Crystal, Space group, Method, Result, observed
monoclinic Ga2UBr6, "P2_1/c, monoclinic", r2SCAN+U, principal EFG component Vzz at the Ga site -0.51 ×10²¹ V/m²; η of the EFG at Ga 0.61; absolute value of eQV_zz/h at the gallium nucleus 2.12 MHz; frequency of the uppermost Ga NQR line 1.12 MHz, -
rhombohedral Ac3N3Br, "R-3, rhombohedral", r2SCAN+rVV10, ΔHf -1.46 eV atom⁻¹, -
trigonal Pd2RhTe6, "P-31m, trigonal", r2SCAN+rVV10, "ε″ (interband, 3 eV) 10; ε″ (interband, 5 eV) 3.9", -
CsK2RhCl6, Pmmn, r2SCAN+rVV10, principal EFG component Vzz at the Cs site -5.35 ×10²¹ V/m²; η of the EFG at Cs 0.96; absolute value of eQV_zz/h at the cesium nucleus 0.443 MHz; frequency of the uppermost Cs NQR line 0.086 MHz; principal EFG component Vzz at the K site 1.25 ×10²¹ V/m²; η of the EFG at K 0.74, -
rhombohedral La6WO12, "R-3, rhombohedral", DFT (r2SCAN), C11 204 GPa; C12 105 GPa; C13 87.2 GPa; C33 215 GPa; C44 54.5 GPa; C14 -0.2 GPa, -
tetragonal Mg3ZnIn12, "P4/mmm, tetragonal", DFT (r2SCAN), incompressibility 45 GPa, -
orthorhombic Ce2Pt9Al16, "Immm, orthorhombic", DFT (r2SCAN), ΔHf -1.06 eV atom⁻¹, -
tetragonal Mg5Ag4In4, "I4/m, tetragonal", DFT (r2SCAN), volume per atom 21.3 A^3/atom, -
tetragonal Ca2Pd3AuSi4, "P-4m2, tetragonal", DFT (r2SCAN), "ε″ (interband, 0.5 eV) 52; ε″ (interband, 0.75 eV) 33; ε″ (interband, 1 eV) 23; ε″ (interband, 1.25 eV) 20; ε″ (interband, 1.5 eV) 17; ε″ (interband, 2 eV) 11", -
tetragonal ScV2Ni9, "P4/mmm, tetragonal", DFT (r2SCAN), d ln μ/d ln V of the magnetic moment μ 2.37; bulk modulus 203 GPa, -
hexagonal CsPrS2, "P6_3/mmc, hexagonal", r2SCAN+rVV10, G-modulus 24.4 GPa; Young modulus 61.6 GPa; Poisson coefficient 0.26; ρ 4.48 g/cc; bulk modulus 43.0 GPa; Ranganathan–Ostoja-Starzewski anisotropy index 0.01, -
rhombohedral Pb8MnSi6O21, "R-3c, rhombohedral", r2SCAN+U, me* (DOS) 1.5 mₑ; 300 K effective density of conduction-band states NC 4.6e+19 per cm³; energy separation to the next conduction band of the same spin 0.12 eV; energy of the opposite-spin conduction band minimum above the CBM 0.01 eV; hole effective mass mp* 13 mₑ; density of states effective mass of holes 8.1 mₑ, -
rhombohedral Hf5N4, "R-3m, rhombohedral", DFT (r2SCAN), hyperbolic window width 0.00 eV; average interband contribution to Im(ε) in the 800–2500 nm range 57, -
orthorhombic Ti5Co, "Cmcm, orthorhombic", DFT (r2SCAN), ρλ along the worst axis 18.5 ×10⁻¹⁶ Ω m², -
C10H10O2S2, P21, r2SCAN + SOC, spin-orbit-induced spin splitting in the valence band 0.00 meV; spin-splitting energy ΔE (CB) 1 meV, -
orthorhombic LaZnGa4, "Cmcm, orthorhombic", DFT (r2SCAN), optical reflectivity R at 450 nm 66 %; optical reflectivity R at 550 nm 68 %; optical reflectivity R at 633 nm 69 %; optical reflectivity R at 650 nm 70 %, -
trigonal RbKRuCl6, "P312, trigonal", r2SCAN+rVV10 shifted to the HSE06 gap, computed offset of the absorption onset above the band gap 0.63 eV; photon energy hν at the 10 per micron onset of direct absorption 3.03 eV; direct optical absorption coefficient α at λ = 589 nm 0.16 per μm; η_max of an ideal 0.5 μm thick solar cell (direct transitions only) 7.7 %, -
tetragonal Cr5Si3, -, DFT (r2SCAN), ρλ along the worst axis 56.5 ×10⁻¹⁶ Ω m², -
monoclinic Na2MnZr2Te6, "C2/m, monoclinic", r2SCAN+rVV10, ΔHf -0.98 eV atom⁻¹, -
YAgNiF6, P-31c, r2SCAN+U shifted to the HSE06 gap, photon energy hν at the 1 per micron onset of direct absorption 5.49 eV; computed offset of the absorption onset above the band gap 0.65 eV; photon energy hν at the 10 per micron onset of direct absorption 5.62 eV; direct optical absorption coefficient α at λ = 589 nm 0.00 per μm; η_max of an ideal 0.5 μm thick solar cell (direct transitions only) 0.0 %, -
orthorhombic Y2ScAu, "Imm2, orthorhombic", DFT (r2SCAN), ρλ along the worst axis 20.8 ×10⁻¹⁶ Ω m², -
rhombohedral SrMg2AgAu4, "R-3m, rhombohedral", DFT (r2SCAN), ΔHf -0.50 eV atom⁻¹, -
full-Heusler MnCo2As, -, DFT (r2SCAN), ΔHf -0.19 eV atom⁻¹, -
orthorhombic Sr3SiO, "Pnma, orthorhombic", hybrid DFT (HSE06), computed minimum vertical gap between the valence and conduction bands 0.70 eV; bandgap calculated with spin–orbit coupling (SOC) 0.70 eV, "optical gap 0.84 eV (from a Tauc plot for a direct gap, at room temperature, by diffuse reflectance, on a pressed powder)"